Computed values

orthorhombic SnGe3Si6 (Imm2) / r2SCAN / theoretical direct band gap 0.271 eV
tetragonal BaBe2PAs (I4mm) / HSE06 / theoretical direct band gap 0.830 eV / hole conductivity effective mass (directional harmonic mean) 0.220 m_0
orthorhombic InGa2AlAs4 (Amm2) / HSE06 / theoretical direct band gap 1.214 eV
trigonal GaAlSb2 (P3m1) / LDA (remark: doubtful: the gap is so narrow that the bands may be crossed or inverted) / theoretical direct band gap 0.056 eV
tetragonal silver indium ditelluride (I-42m), biaxially strained by -0.5% in the (110) plane / GW (G0W0@r2SCAN) / theoretical direct band gap 1.870 eV; vs experiment: unstrained AgInTe2 (I-42d): smallest direct gap = 1.12 eV (300 K, absorption)
monoclinic Ba3Sr3As2PBr3 (Cm), biaxially strained by +1.2% in the (010) plane / optB88-vdW / theoretical direct band gap 1.373 eV
orthorhombic InGa2Al2As5 (Imm2) / MN12-SX / theoretical direct band gap 1.366 eV
cristobalite-type BAsO4 (I-4) / HLE16 / theoretical direct band gap 5.489 eV
LaCuSnS3 (P21/m), on the lattice of YCuSnS3 / HSE06 / theoretical direct band gap 2.285 eV
rhombohedral Li2TlAsI6 (R-3) / r2SCAN+SOC / theoretical direct band gap 1.772 eV
trigonal Hg2STe (P3m1) / Hartree-Fock / theoretical direct band gap 4.873 eV
γ-caesium lead triiodide (Pnma), -2.4% axial strain in the [100] direction / r2SCAN / theoretical direct band gap 2.890 eV
Ga3AlN4 (P-43m), +2.4% biaxial strain in the (001) plane / HSE06 / theoretical direct band gap 3.331 eV; vs experiment: Ga3AlN4 (alloy, P63mc): band gap = 3.95 eV (film, 106 nm, 300 K, spectroscopic ellipsometry)
triclinic H3BOF4 (P-1), pressurized to 1.5 GPa / HSE06+D3(BJ) / theoretical direct band gap 10.48 eV
tetragonal In4GaAs5 (I-4), lattice parameters set to In4GaP5 values / r2SCAN / theoretical direct band gap 0.835 eV; vs experiment: Ga0.2In0.8As (alloy, F-43m): band gap = 0.51 eV (film, 300 K, direct; epitaxial single crystal on (100) GaAs, n = 1e17-1e18 cm-3, electroreflectance)
hexagonal RbCsSc2Se4 (P-6m2) / DD-PBE0 / theoretical direct band gap 3.182 eV
trigonal NaInSnF6 (P312) / r2SCAN+SOC / theoretical direct band gap 3.534 eV
K2NiF4-type dibarium stannate, +0.5% axial strain in the [001] direction / r2SCAN / theoretical direct band gap 3.727 eV
HgGa4P4Se (R3m) / r2SCAN / theoretical direct band gap 1.197 eV
rhombohedral CdPbF6 (R-3) / HSE06 / theoretical direct band gap 3.858 eV
SiGe (P-6m2), +1% biaxial strain in the (0001) plane, other dimensions held / HSE06 / theoretical direct band gap 0.998 eV / elastic strain energy 2.776 meV atom⁻¹ / avg. in-plane stress (+ = tension) 2.174 GPa
tetragonal AgHgSbO4 (I-4) / HSE06 (remark: doubtful) / theoretical direct band gap 1.051 eV
tetragonal lithium orthophosphate (I-42m) / DD-r2SCANH / theoretical direct band gap 11.19 eV; vs experiment: Li3PO4 (Pnma): optical gap = 8.16 eV (single crystal, 293 K, optical absorption edge at K = 100 cm-1)
monoclinic Sr2CN2Cl2 (C2/m) / r2SCAN / theoretical direct band gap 5.097 eV